First-principles data

formula	symmetry	case	functional	remark	result	experiment
anti-Ruddlesden-Popper OP₂Sr₄	I4/mmm, no. 139	-	r²SCAN	-	ΔHf -1.8 eV per atom	-
A-type Y2O3	P-3m1	+4.5% shear strain between [11-20] and [0001]	PBE	-	computed band gap 4.2 eV	unstrained Y2O3 (Ia-3): band gap = 5.6 eV (approximate value)
SbNbO4	Pnna	-	PBEsol	-	ΔHf -2.2 eV per atom	-
hexagonal ordered Mo₀.₅W₀.₅S₂	P6̄m2, no. 187	-	rev-vdW-DF2	-	computed band gap 0.9 eV	Mo0.5W0.5S2 (alloy, P63/mmc): band gap = 1.4 eV (photoluminescence at ambient conditions)
orthorhombic ordered Sn₀.₅Ge₀.₂₅Si₀.₂₅	Pmm2, no. 25	-0.5% biaxial strain in the (001) plane	GFN1-xTB (tight binding)	-	mean atomic volume 28 Å^3/atom	-
In4TeSe2S	P3m1	-	PBE+D3(BJ)	-	Voigt–Reuss–Hill shear modulus 13.62 GPa; E_Hill 34.85 GPa; stiffness matrix element C11 59.69 GPa; stiffness matrix element C12 19.16 GPa; stiffness matrix element C13 12.67 GPa	-
CsGeBrI2	P4/mmm	-	r²SCAN	-	stiffness matrix element C33 47.32 GPa; stiffness matrix element C44 11.59 GPa; νH 0.244; longitudinal acoustic velocity (polycrystalline average) 2.951 km s⁻¹; polycrystalline shear wave velocity 1.716 km s⁻¹; Debye temperature from elastic wave velocities 166.4 K	-
tetragonal Li₃PS₄	I4̄2m, no. 121	-	r²SCAN	-	hole effective mass (harmonic mean over directions) 1.379 mₑ	-
cubic AsGa	-	-0.8% biaxial strain in the (001) plane	PW91	-	energy relative to the unstrained structure 1.008 meV atom⁻¹; average in-plane stress (tensile positive) -0.871 GPa	-
rhombohedral Al₇Te₁₀	R32, no. 155	+0.5% biaxial strain in the (10-10) plane	PBEsol	-	mean atomic volume 32 Å^3/atom	-
In3PAsSb	Imm2	-	PET-MAD-S 1.6 (machine-learned potential)	-	mean atomic volume 30 Å^3/atom	-
tetragonal Ge₂Si	I4/mmm, no. 139	-	GFN1-xTB (tight binding)	-	mean atomic volume 21 Å^3/atom	-
cubic Ba	Im3̄m, no. 229	-	r²SCAN	-	mean atomic volume 65 Å^3/atom	volume = 63.44 Å³/atom (300 K, diffraction)
rhombohedral I₂Sn	R3̄m, no. 166	-	rVV10	-	frequency of the lowest Γ-point optical mode (negative values denote imaginary frequencies) 19.01 1/cm	-
rhombohedral CNZr₃	R3c, no. 161	+2% biaxial strain in the (10-10) plane, other dimensions held	PBE	-	density of electronic states g(E) within roughly 0.2 eV on either side of the Fermi level 0.785 states/eV per atom; energy relative to the unstrained structure 15.01 meV atom⁻¹; average in-plane stress (tensile positive) 7.737 GPa	-
tetragonal NbO₆SnSr₂	P4/mmm, no. 123	-	optB88-vdW	-	density of electronic states g(E) within roughly 0.2 eV on either side of the Fermi level 0.249 states/eV per atom	-
Ba2SnTiO6	P4/mmm	-	LDA	-	computed lowest direct band-gap energy E_dir 2.504 eV	-
orthorhombic BaO₇Ti₂Zr	Imma, no. 74	-	PBEsol	-	ΔHf -3.1 eV per atom	-
trigonal C₆PbSi₅	P3m1, no. 156	-	LAK	-	hole effective mass (harmonic mean over directions) 0.641 mₑ	-
orthorhombic Ga₆Mn₂Zr₃	Pmmn, no. 59	-	PBE	-	net spin moment 0.4 μ_B/atom	-
hexagonal NW	P6̄m2, no. 187	on the lattice of TaN	PBE	-	frequency of the lowest Γ-point optical mode (negative values denote imaginary frequencies) 380.2 1/cm	-
trigonal AgAlCu	P3m1, no. 156	at 6 GPa	r²SCAN	-	mean atomic volume 14 Å^3/atom	-
tetragonal In₄NP₂Sb	P4̄m2, no. 115	-	PBEsol	-	ΔHf 0.0 eV per atom	-
monoclinic O₄SiTi	P2, no. 3	-1% biaxial strain in the (001) plane	PBEsol	doubtful	CBM effective mass 5.14 mₑ	-